First-principles data

When LaTiClF6 (space group P21/m, No. 11) is calculated with HSE06, the calculated smallest direct gap is 4.51 eV and the calculated electronic band gap Eg with SOC included is 4.49 eV.
We ran HSE06 on Y2CoMnO6 (space group P21/c, No. 14) and found that its calculated smallest direct gap is 3.29 eV, its D_calc is 5.91 g cm⁻³ and its formation energy ΔEcp relative to the most competing phases is -2 meV atom⁻¹.
We ran HSE06 on sulvanite-type copper tantalum sulfide and found that its calculated smallest direct gap is 3.44 eV and its calculated electronic band gap Eg with SOC included is 2.89 eV. In the lab, it shows a band gap of 2.83 eV (powder, optical spectroscopy).
We ran HSE06 on ordered Li2SrGe0.8Si0.2O4 (space group C2, No. 5) and found that its calculated smallest direct gap is 5.89 eV.
When WTeF4 (space group I4mm, No. 107) is calculated with r2SCAN+rVV10, the calculated smallest direct gap is 2.70 eV.
We ran HSE06 on CdZn2S3 (space group Cmc21, No. 36) and found that its calculated smallest direct gap is 2.86 eV, its D_calc is 4.34 g cm⁻³ and its formation energy ΔEcp relative to the most competing phases is 5 meV atom⁻¹.
When HfMo6S14I4Br2Cl6 (space group C2, No. 5) is calculated with HSE06, the calculated smallest direct gap is 2.78 eV.
We ran HSE06 on CaPt3O6 (space group Cmmm) and found that its calculated smallest direct gap is 1.11 eV.
When PbZn8Ge3O16 (space group P2, No. 3) is calculated with HSE06, the calculated smallest direct gap is 2.97 eV and the calculated electronic band gap Eg with SOC included is 2.96 eV.
We ran HSE06 on Bi2ZnSnO8 (space group C2/c, No. 15) and found that its calculated smallest direct gap is 1.08 eV.
When ordered Sb2Te0.5Se2.5 (space group P2/m, No. 10) is calculated with HSE06, the calculated smallest direct gap is 0.46 eV and the calculated electronic band gap Eg with SOC included is 0.30 eV.
When MgO2 (magnesium dioxide) (space group Pa-3, No. 205) is calculated with HSE06, the calculated smallest direct gap is 6.48 eV. When MgO2 (Pa-3) is measured, the optical gap is 4.41 eV (nanostructure, UV-Vis absorption).
We ran HSE06 on rock-salt aluminium nitride and found that its calculated smallest direct gap is 7.26 eV. As measured, AlN (F-43m) has a smallest direct gap of 5.93 eV (film, spectroscopic ellipsometry).
When La2YMgO5Cl (space group P21/c, No. 14) is calculated with HSE06, the calculated smallest direct gap is 4.76 eV.
When Cs2MgGeCl6 (space group Amm2, No. 38) is calculated with HSE06, the calculated smallest direct gap is 3.10 eV and the calculated electronic band gap Eg with SOC included is 3.04 eV.
When Ag2ZnSiTe4 (space group I-4, No. 82) is calculated with HSE06, the calculated smallest direct gap is 1.56 eV, the calculated electronic band gap Eg with SOC included is 1.34 eV, the D_calc is 5.65 g cm⁻³ and the formation energy ΔEcp relative to the most competing phases is -17 meV atom⁻¹.
We ran HSE06 on Cu3VO4 (space group C2/c) and found that its calculated smallest direct gap is 2.01 eV, its D_calc is 5.15 g cm⁻³ and its formation energy ΔEcp relative to the most competing phases is 56 meV atom⁻¹. When Cu3VO4 (I-42m) is measured, the optical gap is 1.17 eV (roughly, at an unstated temperature, by diffuse reflectance, on a powder).
When Al3UMo4O20 (space group P-1, No. 2) is calculated with r2SCAN+U, the calculated smallest direct gap is 1.00 eV.
When Lu3ScO6 (space group R-3, No. 148) is calculated with HSE06, the calculated smallest direct gap is 5.95 eV.
We ran HSE06 on B2AsP (space group P3m1, No. 156) and found that its calculated smallest direct gap is 3.18 eV and its calculated electronic band gap Eg with SOC included is 1.54 eV.
We ran HSE06 on Hg4TeS3 (space group Pmn21) and found that its calculated smallest direct gap is 0.28 eV and its calculated electronic band gap Eg with SOC included is 0.20 eV.
We ran HSE06+D3 on InNHF (space group P-3m1) and found that its calculated smallest direct gap is 2.83 eV, its calculated electronic band gap Eg with SOC included is 2.82 eV, its D_calc is 5.34 g cm⁻³ and its formation energy ΔEcp relative to the most competing phases is 101 meV atom⁻¹.
When Li2CdSiSe4 (space group I-42m, No. 121) is calculated with HSE06+D3, the calculated smallest direct gap is 3.14 eV, the calculated electronic band gap Eg with SOC included is 3.00 eV, the D_calc is 4.35 g cm⁻³ and the formation energy ΔEcp relative to the most competing phases is 5 meV atom⁻¹.
We ran HSE06 on AuIn15O24 (space group C2) and found that its calculated smallest direct gap is 2.24 eV, its calculated electronic band gap Eg with SOC included is 2.15 eV, its D_calc is 7.30 g cm⁻³ and its formation energy ΔEcp relative to the most competing phases is 20 meV atom⁻¹.
When MgGa2I8 (space group C2/m, No. 12) is calculated with HSE06, the calculated smallest direct gap is 2.87 eV and the calculated electronic band gap Eg with SOC included is 2.45 eV.
When tetragonal zircon bismuth orthovanadate is calculated with HSE06, the calculated smallest direct gap is 3.74 eV.
We ran r2SCAN+U+rVV10 on Ag14Co17Mn4O42 (space group P3, No. 143) and found that its calculated smallest direct gap is 0.67 eV.
When MoSeS (space group Pmma) is calculated with HSE06, the calculated smallest direct gap is 1.83 eV and the calculated electronic band gap Eg with SOC included is 1.48 eV. In the lab, MoSeS (P3m1) shows a band gap of 1.96 eV (film, 1 layer, 13 K, scanning tunnelling spectroscopy).
When Ba3Sn2As4 (space group P21/c) is calculated with HSE06, the calculated smallest direct gap is 1.38 eV.
When SrO (strontia) (space group P63/mmc, No. 194) is calculated with HSE06, the calculated smallest direct gap is 4.97 eV. Experiment gives SrO (NaCl structure, Fm-3m) a smallest direct gap of 5.79 eV (2 K, at X).
We ran HSE06 on BiScTiO6 (space group I4) and found that its calculated smallest direct gap is 3.26 eV.
We ran r²SCAN on K2W2O7 (dipotassium ditungstate) (space group P21/c, No. 14) and found that its calculated smallest direct gap is 3.47 eV.